PET-OMAD-S (machine-learned potential) gives monoclinic Ta3Zr2Fe2 intermetallic in C2/m ((001) biaxial strain, ε = +2.4%) a volume of 17 Å³/atom.

hybrid DFT (HSE06) predicts that cubic potassium strontium lead iodide K2SrPbI6 in Fm-3m has a volume of 52 Å³/atom.

hybrid DFT (HSE06) gives trigonal In2Al4As5Sb in P3m1 ((0001) biaxial strain, ε = -0.5%) a volume of 25 Å³/atom.

DFT (r2SCAN) predicts that rhombohedral magnesium iridium oxide Mg3IrO6 in R-3 has a volume of 11 Å³/atom.

DFT (PBEsol) predicts that Ti4CN3 in Cmmm has a volume of 9 Å³/atom.

r2SCAN+rVV10 gives Ru2GeSi in P21 (+2.4% biaxial strain in the (010) plane) a volume of 14 Å³/atom.

Stillinger-Weber (force field) predicts that monoclinic ordered Cd0.4Zn0.6Te0.1S0.3Se0.6 in Pm has a volume of 24 Å³/atom.

r2SCAN+D3(BJ) gives Ta2SnS6 in P1 (Cm order) (remark: doubtful) a volume of 22 Å³/atom.

rev-vdW-DF2 gives tetragonal lithium uranium oxide Li4UO5 in I4/m a volume of 10 Å³/atom.

SCAN0 gives trigonal BeHg2Se2Te in P3m1 a volume of 26 Å³/atom.

SevenNet-l3i5 (machine-learned potential) gives rhombohedral CoNi4 intermetallic in R-3m a volume of 11 Å³/atom.

DFT (PBEsol) gives tetragonal Co2Ag3Al3 intermetallic in P4/mmm a volume of 14 Å³/atom.

PET-OMat-S+D3(BJ) (machine-learned potential) gives BiZnPTe in R-3m (+0.5% biaxial strain in the (0001) plane) a volume of 25 Å³/atom.

MACE-MPA-0+D3(BJ) (machine-learned potential) predicts that SnGa4O7 in Pc has a volume of 14 Å³/atom.

PET-OMat-S (machine-learned potential) gives rhombohedral ordered In0.25Ga0.75Sb0.75As0.25 in R3m a volume of 30 Å³/atom.

GFN1-xTB (tight binding) predicts that tetragonal ZrGeSi4N8 in I-4 has a volume of 11 Å³/atom.

Stillinger-Weber (force field) gives Cd5S3Te2 in Imm2 a volume of 28 Å³/atom.

MACE-MPA-0+D3(BJ) (machine-learned potential) predicts that trigonal GaSF in P3m1 has a volume of 20 Å³/atom.

DFT (PBEsol) predicts that Sr2CaRuO6 in I4/m has a volume of 13 Å³/atom.

r2SCAN+D3(BJ) predicts that trigonal TaW3S5Te3 in P3m1 has a volume of 21 Å³/atom.

PET-OMAD-S (machine-learned potential) predicts that trigonal TaSiGe in P3_112 (under uniaxial strain of -2.4% in the [0001] direction) has a volume of 15 Å³/atom.

hybrid DFT (HSE06) predicts that orthorhombic Ba6Zn2HgIn3 intermetallic in Immm has a volume of 38 Å³/atom.

SevenNet-0 (machine-learned potential) gives Cd2HgZnS4 in Pm (Pm order with 46% unlike pairs) a volume of 25 Å³/atom.

HSE06+D3 gives rhombohedral CAtN in R3m a volume of 29 Å³/atom.

PET-OMAD-S (machine-learned potential) gives InGa2P2Sb in Imm2 (+0.5% biaxial strain in the (010) plane) a volume of 24 Å³/atom.

PET-OMat-S (machine-learned potential) gives hexagonal CaInSn intermetallic in P6_3/mmc (P = 1.5 GPa) a volume of 27 Å³/atom.

MACE-MPA-0 (machine-learned potential) gives tetragonal TiRu4Al3 intermetallic in P4/mmm a volume of 14 Å³/atom.

PET-OMat-S+D3(BJ) (machine-learned potential) gives monoclinic ordered Bi2S1.5Te1.5 in Cm ((0001) biaxial strain, ε = +1.5%) a volume of 30 Å³/atom.

Experiment gives TiO2 (Pbca) a volume of 10.72 Å³/atom (diffraction). rigid-ion Morse (force field) predicts that brookite TiO2 in Pbca has a volume of 11 Å³/atom.

DFT (r2SCAN) predicts that rhombohedral gallium thallium fluoride GaTlF6 in R-3 has a volume of 13 Å³/atom.

DFT (PBEsol) predicts that kesterite Ag2ZnSiS4 ((001) biaxial strain, ε = -3%) has a volume of 20 Å³/atom.

In experiments on unstrained In2Te3 (F-43m), the volume is 35.18 Å³/atom (diffraction). HSE06+D3 gives orthorhombic indium telluride In2Te3 in Cmc2_1 ((001) biaxial strain, ε = +1%) a volume of 35 Å³/atom.